We ran r2SCAN+rVV10 on Pb at the Zn position in zinc telluride (P6₄22) (substitution level 1/12) and found that its calculated maximum gap around the Fermi energy is 0.811 eV and its calculated E_LUMO − E_HOMO is 0.811 eV. In the lab, undoped ZnTe (phase not stated) shows a band gap of 2.26 eV (300 K, direct; zincblende and wurtzite not distinguished).
We ran MN15-L on intermetallic YScAl₂ (P4/mmm) and found that its DOS within ~0.4 eV of E_F is 0.371 states/eV per atom.
We ran HSE06 on Sb at the Bi position in intermetallic ZrPd₆Bi (P4/mmm) (substitution level 1/4) and found that its substitution energy is -0.54 eV.
When Ag at the Bi position in Bi₂Si₃O₉ (P6₃/m) (substitution level 1/4) is calculated with r2SCAN, the lattice constant a is 6.755 angstrom, the cell length c is 9.632 angstrom, the average distance from the impurity site to the 3 nearest atoms is 2.099 angstrom and the lattice volume change on a per-atom basis is -1.337 %.
We ran LDA on CuBS₂ (I4̄2d) and found that its calculated maximum gap around the Fermi energy is 1.672 eV and its calculated E_LUMO − E_HOMO is 1.672 eV. Experimentally, it has a band gap of 3.61 eV (powder, UV-Vis diffuse reflectance).
We ran PBEsol on Na₃ErCl₆ (sodium erbium chloride) (P2₁/c) and found that its net spin moment is 0.30 μ_B/atom.
When Sc₂Zr₃N₄ (scandium zirconium nitride) (P3̄m1) is calculated with LDA (remark: doubtful: it includes the strain energy of another functional's geometry), the formation energy is -2.09 eV/atom.
When the (100) surface of CsAlCl4 (Pnma) (17.5 Å film) is calculated with r2SCAN, the valence band maximum below the vacuum level is 7.21 eV.
We ran PBEsol on the (001) surface of γ-CsPbI3 (Pnma) (8.8 Å film) and found that its valence band maximum below the vacuum level is 5.67 eV. Experiment gives CsPbI3 (orthorhombic perovskite, Pnma) an ionisation energy of 6.25 eV (film, UPS with fitted band onset).
We ran r2SCAN+rVV10 on orthorhombic LuFeO₃ (Pnma) and found that its net spin moment is 1.00 μ_B/atom. As measured, it has a saturation moment per atom of 0.0108 μB (orthoferrite, in a saturating field, weak ferromagnetic moment of canted antiferromagnet).
We ran PBEsol on the barium iridate(101̄0) surface (P6₃mc) (film thickness 9.9 Å) and found that its WF is 2.85 eV.
We ran PET-OMAD-S (machine-learned potential) on Cd₂ZnS₃ (cadmium zinc sulfide) (Cm) and found that its atomic volume is 22.7 Å³ per atom.